Within vdW-DF, TaVW$_{2}$ in Pmmm, #47 is found to have a volume of 16.4 Å³ per atom.
Sn$_{2}$PbSi in R3m, #160 was studied in GGA-PBE, where its density of states within about 0.2 eV of the Fermi level equals 0.137 states/eV per atom.
HfCu$_{2}$Al in P4mm, #99 was studied in r2SCAN meta-GGA, where its lowest optical phonon at the zone centre (negative if imaginary) equals 124.1 cm⁻¹.
ordered Hf$_{0.5}$Zr$_{0.5}$N in P4/mmm, #123 (lattice parameters set to HfTiN$_{2}$ values) was studied in PET-OMat-S (machine-learned potential), where its bulk modulus equals 384 GPa.
galena (PbS) in Fm$\bar{3}$m, #225 was studied in GGA-PBE, where its volume equals 27.1 Å³ per atom. As measured, it has a volume of 26.15 Å³/atom (diffraction).
MnZnCl4 in Cmmm was studied in GGA-PBE, where its density equals 3.209 g/cm³, its mean distance to the nearest neighbour equals 2.464 Å, its lattice constant a equals 8.586 Å, its lattice constant b equals 8.655 Å, its lattice constant c equals 3.651 Å and its mean distance from the Cl site to its 3 nearest neighbours equals 2.528 Å.
Cs$_{2}$AgCrCl$_{6}$ in P$\bar{3}$m1, #164 (-1% [11$\bar{2}$0] uniaxial strain) was studied in HSE06 hybrid DFT, where its computed band gap equals 3.08 eV.
Within AM05, ScRu2 in P63/mmc is found to have a volume of 15.9 Å³ per atom.
Within GGA-PBEsol, B2 RuGa is found to have a formation energy of -0.32 eV per atom. Experimentally, it has a formation enthalpy of -70.8 kJ/mol (give or take 0.024, by direct synthesis calorimetry).
Si3CGe2 in P3m1 (+3% biaxial strain in the (0001) plane) was studied in SCAN, where its volume equals 18.4 Å³ per atom.
Within PET-OMat-S (machine-learned potential), NiGe in P63/mmc is found to have an energy relative to the Pnma structure of 22.96 meV/atom.
Within DFT-LDA, MoSnS$_{3}$Se in P3m1, #156 (lattice parameters set to MoReS$_{3}$Se values) is found to have a density of states within about 0.4 eV of the Fermi level of 0.287 states/eV per atom.
A freestanding sheet of VSe$_{2}$ was studied in optB88-vdW (remark: doubtful), where its net magnetic moment equals 0.11 μB per atom.
Ta$_{2}$V$_{3}$Si in P6$_{3}$/mmc, #194 (biaxially strained by +4.5% in the (0001) plane) was studied in GGA-PBE, where its volume equals 15.5 Å³ per atom.
Within r2SCAN+D3(BJ), ordered SnS$_{1.5}$Se$_{0.5}$ in Cm, #8 (at 1.5 gigapascals) is found to have a hole mass (harmonic mean over directions) of 0.916 m_e.
Cr2WMoN4 in Pmm2 (+1.5% biaxial strain in the (001) plane, other dimensions held) was studied in GGA-PBEsol, where its mean distance to the nearest neighbour equals 2.072 Å, its shortest distance from N to its first shell of neighbours equals 2.054 Å and its longest distance from N to its first shell of neighbours equals 2.181 Å.
Within r2SCAN+D3(BJ), ordered Ga$_{0.5}$In$_{0.5}$CuO$_{2}$ in P$\bar{3}$m1, #164 is found to have a formation energy of -1.37 eV per atom.
CsBr in Fm$\bar{3}$m, #225 (lattice parameters set to CsI values) was studied in GGA-PBEsol (remark: without LO-TO splitting), where its highest zone-center phonon frequency equals 38 cm⁻¹. When unstrained CsBr (Pm-3m) is measured, the highest zone-centre phonon is 76.39 cm⁻¹ (measured phonon dispersion).
Within GGA-PBE, NaLiNb2O6 in R3 (+3% biaxial strain in the (11-20) plane) is found to have a computed band gap of 3.89 eV.
Within PW91, Cd$_{2}$AsCl in P3m1, #156 (remark: doubtful) is found to have an elastic constant C11 of 46.39 GPa, an elastic constant C12 of 46.31 GPa, an elastic constant C13 of 13.98 GPa, an elastic constant C33 of 28.86 GPa and an elastic constant C44 of 5.46 GPa.
Within r2SCAN meta-GGA, rock-salt PbSe is found to have a volume of 29.4 Å³ per atom. In the lab, it shows a volume of 28.67 Å³/atom (298 K, diffraction).
Within GGA-PBE, AlBNP in P3m1, #156 (-3% biaxial (0001) strain at constant perpendicular cell length) is found to have a mean electron effective mass of 0.42 electron masses.
Within AM05, SiC in P6$_{3}$/mmc, #194 is found to have a density of states within about 0.2 eV of the Fermi level of 0.113 states/eV per atom.
ordered Hf$_{0.5}$Zr$_{0.5}$O$_{2}$ in P$\bar{4}$m2, #115 (biaxially strained by +1.5% in the (001) plane) was studied in GGA-PBE, where its mean electronic relative permittivity equals 5.258.
Within GGA-PBE, hcp Ru (biaxially strained by +3% in the (10$\bar{1}$0) plane) is found to have a lattice constant c of 4.424 Å, a density of 11.70 g/cm³, a mean distance to the nearest neighbour of 2.705 Å, a shortest distance from Ru to its first shell of neighbours of 2.705 Å, a longest distance from Ru to its first shell of neighbours of 2.801 Å and a strain normal to the (10-10) plane of -1.736 %. Experiment gives unstrained Ru (P63/mmc) a = 2.706, c = 4.281 Å (single crystal, 293 K, X-ray diffraction). Experiment gives unstrained Ru (hcp, P63/mmc) a density of 12.3 g/cm³ (293 K).
Within GGA-PBE, K4ZnBiAs in R3m (remark: without LO-TO splitting) is found to have a highest zone-center phonon frequency of 286 cm⁻¹.
Li$_{2}$SrGeS$_{4}$ in I$\bar{4}$2m, #121 (biaxially strained by -0.8% in the (001) plane) was studied in DFT-LDA, where its lowest optical phonon at the zone centre (negative if imaginary) equals 106.3 cm⁻¹, its mean electronic relative permittivity equals 5.342 and its long-wavelength refractive index (mean over directions) equals 2.311.
NiRu in P4/mmm was studied in GGA-PBEsol, where its volume equals 11.9 Å³ per atom.
Within MACE-MPA-0 (machine-learned potential), InCuSc$_{2}$O$_{4}$ in P$\bar{6}$m2, #187 (lattice parameters set to InCuGa$_{2}$O$_{4}$ values) is found to have a shear modulus (Hill average) of 67.57 GPa, a Young's modulus (Hill average) of 182.7 GPa, an elastic constant C11 of 303.4 GPa, an elastic constant C12 of 138.0 GPa, an elastic constant C13 of 124.1 GPa and an elastic constant C33 of 512.1 GPa.
Tb5Fe6Pb18 in F-43m was studied in GGA-PBE, where its volume equals 25.3 Å³ per atom.
Within rigid-ion Morse (force field), MnZn$_{5}$O$_{6}$ in Cm, #8 (remark: not the ground state) is found to have a lowest optical phonon at the zone centre (negative if imaginary) of 87.59 cm⁻¹.
In in Pm$\bar{3}$m, #221 was studied in GGA-PBE, where its density of states at the Fermi level equals 0.564 states/eV per atom, its elastic constant C11 equals 72.40 GPa, its elastic constant C12 equals 13.66 GPa and its elastic constant C44 equals -5.58 GPa.